Computed values

NiAs-type CrSb (P63/mmc, No. 194), ferromagnetic configuration / DFT-PBE / volume 20.4 Å3/atom [observed: CrSb (P63/mmc): volume = 19.88 Å³/atom (diffraction)]